ThAs2 (space group P4/nmm)
functional: r²SCAN
cell volume per atom: 24.2 A^3/atom
measured: volume 23.86 Å³/atom (diffraction)

fcc Co, uniaxial [111] strain of +1%
functional: MEAM (force field)
cell volume per atom: 11.1 A^3/atom
measured: unstrained Co (Fm-3m): volume 11.17 Å³/atom (diffraction)